Ga4In4Se5Te3 [Pm]
functional: AK13
calculated widest gap near the Fermi level: 1.446 eV
calculated gap between filled and empty levels: 1.446 eV

BrPoRh, neutral Po vacancy defect (Vac_Po) in a sheet, 36-atom cell
functional: HISS
calculated widest gap near the Fermi level: 1.534 eV
calculated gap between filled and empty levels: 1.534 eV

Ag2S3Si [P2_1/c], Pt at the Ag position (Pt_Ag) (4-fold site), 1 in 8
functional: M06-SX
remark: doubtful: a hybrid seldom loses a moment, so this one has probably kept a false state from its start
calculated widest gap near the Fermi level: 1.696 eV
calculated gap between filled and empty levels: 0.000 eV
net spin moment of the cell: 0.000 μB
largest spin moment on one atom: 0.000 μB

As3Ge2Mg2P [C2], Sn at the Ge position (Sn_Ge), 1 in 8
functional: HSE06
calculated widest gap near the Fermi level: 1.736 eV
calculated gap between filled and empty levels: 1.736 eV

Ni2SiO4 [Fd-3m]
functional: HISS
calculated widest gap near the Fermi level: 5.899 eV
calculated gap between filled and empty levels: 5.899 eV
largest spin moment on one atom: 1.765 μB
lab value: Ni2SiO4 (Pnma): ordered moment = 2.03 μB (for Ni, 2 K, neutron powder diffraction)

BGa4P5 [I-4m2], Sb at the P position (Sb_P) (site 2 of 3), 1 in 25
functional: HSE06
calculated widest gap near the Fermi level: 1.326 eV
calculated gap between filled and empty levels: 1.326 eV

KHgC2N2I [Cmcm], Sr substituting for K, 1 in 6
functional: PBEsol
calculated widest gap near the Fermi level: 2.099 eV
calculated gap between filled and empty levels: 0.000 eV

scheelite O4SrW [I4_1/a]
functional: GW (G₀W₀@r2SCAN)
calculated widest gap near the Fermi level: 6.955 eV
calculated gap between filled and empty levels: 6.955 eV

AgRbSe3 [C2/c], Sb at the Se position (Sb_Se) (4-fold site), 1 in 18
functional: HSEsol
calculated widest gap near the Fermi level: 1.029 eV
calculated gap between filled and empty levels: 1.029 eV
net spin moment of the cell: 1 μB
largest spin moment on one atom: 0.456 μB

InSiTe3 [P-31m], Tl substituting for Si, 25% Tl
functional: TASK
remark: doubtful: the moment doesn't fit the electron count, so bands are partly filled on this k-mesh
calculated widest gap near the Fermi level: 0.582 eV
calculated gap between filled and empty levels: 0.000 eV

B2LaO6Sc [R-3], Sr at the La position (Sr_La), 1 in 4
functional: r2SCAN+D3(BJ)-ATM
calculated widest gap near the Fermi level: 5.108 eV
calculated gap between filled and empty levels: 0.000 eV

Br2Cl2Cs2Pt [Pmm2]
functional: r2SCAN+D3(BJ)
calculated widest gap near the Fermi level: 2.162 eV
calculated gap between filled and empty levels: 2.162 eV

I2RbTl [R-3m], In at the Tl position (In_Tl), 1 in 7
functional: r2SCAN
calculated widest gap near the Fermi level: 3.052 eV
calculated gap between filled and empty levels: 3.052 eV

Ba3O5Si [P-43m], neutral O vacancy defect (Vac_O) (10-fold site), 36-atom cell
functional: PBEsol
calculated widest gap near the Fermi level: 2.831 eV
calculated gap between filled and empty levels: 0.000 eV

chalcopyrite CuGaTe2 [I-42d], Hf at the Cu position (Hf_Cu), 1 in 8
functional: HSE06
calculated widest gap near the Fermi level: 0.670 eV
calculated gap between filled and empty levels: 0.000 eV
net spin moment of the cell: 0.998 μB
largest spin moment on one atom: 0.476 μB
lab value: undoped CuGaTe2 (chalcopyrite, I-42d): band gap = 1.23 eV

orthorhombic CuGeO3, Sn at the Cu position (Sn_Cu), 1 in 6
functional: HISS
remark: not the ground state; doubtful: the moment doesn't fit the electron count, so bands are partly filled on this k-mesh
calculated widest gap near the Fermi level: 1.477 eV
calculated gap between filled and empty levels: 0.000 eV
net spin moment of the cell: 3.25 μB
largest spin moment on one atom: 0.777 μB
lab value: undoped CuGeO3 (orthorhombic chain germanate, Pmma): band gap = 3.5 eV (optical absorption)

ordered Sc0.5In0.5N [Pmc2_1], Ti at the Sc position (Ti_Sc), 1 in 8
functional: MVS
calculated widest gap near the Fermi level: 2.473 eV
calculated gap between filled and empty levels: 0.000 eV

MoO6Sc2 [P4_2/mnm], neutral Mo vacancy defect (Vac_Mo), 36-atom cell
functional: DD-r2SCANH
calculated widest gap near the Fermi level: 2.875 eV
calculated gap between filled and empty levels: 2.875 eV
net spin moment of the cell: 2 μB
largest spin moment on one atom: 0.843 μB

ordered CdS0.625Te0.375 [Cm]
functional: HSE06
calculated widest gap near the Fermi level: 0.806 eV
calculated gap between filled and empty levels: 0.806 eV

F6MgRb2Zn [P4/mmm], Ga at the Zn position (Ga_Zn), 1 in 4
functional: GW (G₀W₀@HSE06)
calculated widest gap near the Fermi level: 5.302 eV
calculated gap between filled and empty levels: 3.521 eV

Ag2GeSe4Zn [I-4], Sn at the Ge position (Sn_Ge), 1 in 5
functional: mBJ
calculated widest gap near the Fermi level: 1.198 eV
calculated gap between filled and empty levels: 1.198 eV

ZrFe2Si [Fm-3m]
functional: LDA
calculated widest gap near the Fermi level: 0.249 eV
calculated gap between filled and empty levels: 0.249 eV

Ba2HfO6Zr [Fm-3m], Sr at the Ba position (Sr_Ba), 1 in 8
functional: r2SCAN
calculated widest gap near the Fermi level: 3.930 eV
calculated gap between filled and empty levels: 3.930 eV

Ca2O4Sn [Imma], Bi at the Sn position (Bi_Sn), 1 in 4
functional: TASK
remark: doubtful
calculated widest gap near the Fermi level: 2.303 eV
lab value: undoped Ca2O4Sn (Pbam): band gap = 5.05 eV

AlGa6InN8 [F-43m], neutral In self-interstitial (In_i), 32-atom cell
functional: TPSS
calculated widest gap near the Fermi level: 0.929 eV
calculated gap between filled and empty levels: 0.000 eV

low-cristobalite AlPO4 [C2221], Pb substituting for Al, 1 in 4
functional: r2SCAN
calculated widest gap near the Fermi level: 4.405 eV
calculated gap between filled and empty levels: 0.720 eV
lab value: undoped AlPO4 (phase not stated): optical gap = 8.1 eV

STeW, 2D sheet
functional: HISS+SOC
calculated widest gap near the Fermi level: 1.516 eV
calculated gap between filled and empty levels: 1.516 eV

Cd4SSeTe2 [I-42m], As at the Se position (As_Se), 1 in 4
functional: B1WC
calculated widest gap near the Fermi level: 0.433 eV
net spin moment of the cell: 0.997 μB
largest spin moment on one atom: 0.243 μB

Cd5MgSe4Te2 [P3m1], Bi at the Se position (Bi_Se) (site 3 of 4), 1 in 12
functional: HSE12s
remark: doubtful: a missing or small moment may come from starting with too little spin, or none
calculated widest gap near the Fermi level: 1.137 eV
net spin moment of the cell: 0.000 μB
largest spin moment on one atom: 0.001 μB

Al4As2GaSb3 [R3m], Se at the Sb position (Se_Sb) (next to 3 Al and 1 Ga), 1 in 12
functional: HSE06
calculated widest gap near the Fermi level: 1.021 eV
calculated gap between filled and empty levels: 0.000 eV

KSr2InBr6 [R3], neutral Sr vacancy (site 1 of 2), 30-atom cell
functional: HSE06
calculated widest gap near the Fermi level: 2.666 eV
calculated gap between filled and empty levels: 2.666 eV

Al2O4Sr [Ama2], N at the O position (N_O) (site 1 of 3), 12.5% N
functional: HSE06
calculated widest gap near the Fermi level: 2.507 eV
calculated gap between filled and empty levels: 2.507 eV
net spin moment of the cell: 1 μB
largest spin moment on one atom: 0.627 μB
lab value: undoped Al2O4Sr (P21): optical gap = 6.5 eV (onset of fundamental absorption in VUV spectra)